DFT results

- K₃ClI₂ [P-3m1]: r2SCAN meta-GGA (remark: without LO-TO splitting) maximum zone-center phonon frequency (no LO-TO splitting) 153 1/cm
- W₂AlC (tungsten aluminum carbide) [P6₃/mmc], -2.25% biaxial strain in the (10-10) plane: PET-MAD-S 1.6 (machine-learned potential) (remark: without LO-TO splitting) maximum zone-center phonon frequency (no LO-TO splitting) 646 1/cm
- SrPdCl₆ (strontium palladium chloride) [R-3]: DFT (PBEsol) (remark: without LO-TO splitting) maximum zone-center phonon frequency (no LO-TO splitting) 334 1/cm
- CoSi [Pnma], +0.5% uniaxial strain along [010]: DFT (PBEsol) (remark: without LO-TO splitting) maximum zone-center phonon frequency (no LO-TO splitting) 464 1/cm; vs experiment: unstrained CoSi (P213): highest zone-centre phonon = 420 cm⁻¹ (single crystal, infrared reflectivity)
- gold(I) sulfide [Pn-3m]: DFT (PBEsol) (remark: without LO-TO splitting) maximum zone-center phonon frequency (no LO-TO splitting) 409 1/cm
- NiIn2 [Fm-3m], +1% biaxial strain in the (001) plane: HSE06 hybrid DFT (remark: without LO-TO splitting) maximum zone-center phonon frequency (no LO-TO splitting) 172 1/cm
- LaTiN₂ (lanthanum titanium nitride) [R-3m]: PET-MAD-S 1.6 (machine-learned potential) (remark: without LO-TO splitting) maximum zone-center phonon frequency (no LO-TO splitting) 585 1/cm
- Sr₂AlO₃H [I4mm], at 6 GPa: DFT (PBEsol) (remark: without LO-TO splitting) maximum zone-center phonon frequency (no LO-TO splitting) 1006 1/cm
- L12 TaRh₃ [Pm-3m], +1.2% uniaxial strain along [001]: DFT-LDA (remark: without LO-TO splitting) maximum zone-center phonon frequency (no LO-TO splitting) 230 1/cm
- CdGaF₆ (cadmium gallium fluoride) [R-3]: PET-MAD-S 1.6 (machine-learned potential) (remark: without LO-TO splitting) maximum zone-center phonon frequency (no LO-TO splitting) 517 1/cm
- CaB₂SiO₆ [R-3], +2% biaxial strain in the (11-20) plane: DFT (PBEsol) (remark: without LO-TO splitting) maximum zone-center phonon frequency (no LO-TO splitting) 1237 1/cm
- Ni7Cu [Fm-3m], on the lattice of Pd7Cu: HSE06 hybrid DFT (remark: without LO-TO splitting) maximum zone-center phonon frequency (no LO-TO splitting) 147 1/cm
- Na3ClBr2 [P-3m1]: HSE06 hybrid DFT (remark: without LO-TO splitting) maximum zone-center phonon frequency (no LO-TO splitting) 211 1/cm
- VMnIrNi intermetallic [Pmmm], -1% uniaxial strain along [100]: r2SCAN meta-GGA (remark: doubtful; without LO-TO splitting) maximum zone-center phonon frequency (no LO-TO splitting) 281 1/cm
- ordered GaP₀.₈Sb₀.₂ [I-4m2]: PET-OMat-S (machine-learned potential) (remark: without LO-TO splitting) maximum zone-center phonon frequency (no LO-TO splitting) 354 1/cm
- Ga2AlTe3 [C2/m]: PET-OMat-S+D3(BJ) (machine-learned potential) (remark: without LO-TO splitting) maximum zone-center phonon frequency (no LO-TO splitting) 371 1/cm
- Hf2Cr3Mn [R-3m], +1.2% uniaxial strain along [11-20]: PET-OMat-S (machine-learned potential) (remark: without LO-TO splitting) maximum zone-center phonon frequency (no LO-TO splitting) 342 1/cm
- Ba2HfSe4 [I4/mmm], +1.5% biaxial strain in the (001) plane: PBEsol+D3(BJ) (remark: without LO-TO splitting) maximum zone-center phonon frequency (no LO-TO splitting) 238 1/cm
- tetradymite (Bi₂Te₂S) [R-3m], +2.25% shear strain between [1-100] and [0001]: rVV10 (remark: without LO-TO splitting) maximum zone-center phonon frequency (no LO-TO splitting) 184 1/cm
- BeAu₂SiTe₄ [I-4]: r2SCAN meta-GGA (remark: without LO-TO splitting) maximum zone-center phonon frequency (no LO-TO splitting) 423 1/cm
- CuAlSnS4 [I-4]: HSE06 hybrid DFT (remark: without LO-TO splitting) maximum zone-center phonon frequency (no LO-TO splitting) 446 1/cm
- BaBiPO₆ [P312]: r2SCAN+D3(BJ) (remark: without LO-TO splitting) maximum zone-center phonon frequency (no LO-TO splitting) 718 1/cm
- Sr₂Sb₂O₅ [C2/m]: r2SCAN meta-GGA (remark: without LO-TO splitting) maximum zone-center phonon frequency (no LO-TO splitting) 647 1/cm
- YPdZn4 [R3m]: DFT (PBEsol) (remark: without LO-TO splitting) maximum zone-center phonon frequency (no LO-TO splitting) 278 1/cm
- RbKZnSn intermetallic [P2₁/m]: DFT (PBEsol) (remark: without LO-TO splitting) maximum zone-center phonon frequency (no LO-TO splitting) 235 1/cm
- full-Heusler Co₂FeSn: DFT (PBEsol) (remark: without LO-TO splitting) maximum zone-center phonon frequency (no LO-TO splitting) 237 1/cm
- Sc₂GeSe₄ [C2/m]: r2SCAN meta-GGA (remark: without LO-TO splitting) maximum zone-center phonon frequency (no LO-TO splitting) 277 1/cm
- ordered In₀.₂Ga₀.₆Al₀.₂Sb [R3m]: r2SCAN meta-GGA (remark: without LO-TO splitting) maximum zone-center phonon frequency (no LO-TO splitting) 322 1/cm
- A15 V₃Pb [Pm-3n]: r2SCAN meta-GGA (remark: doubtful; without LO-TO splitting) maximum zone-center phonon frequency (no LO-TO splitting) 238 1/cm
- Ba₂IrNi intermetallic [R3m]: r2SCAN+D3(BJ) (remark: without LO-TO splitting) maximum zone-center phonon frequency (no LO-TO splitting) 225 1/cm
- CoGeSi [P2₁/m]: DFT (PBEsol) (remark: without LO-TO splitting) maximum zone-center phonon frequency (no LO-TO splitting) 421 1/cm
- RbLi₂SbBr₆ [R-3]: HSE06 hybrid DFT (remark: without LO-TO splitting) maximum zone-center phonon frequency (no LO-TO splitting) 257 1/cm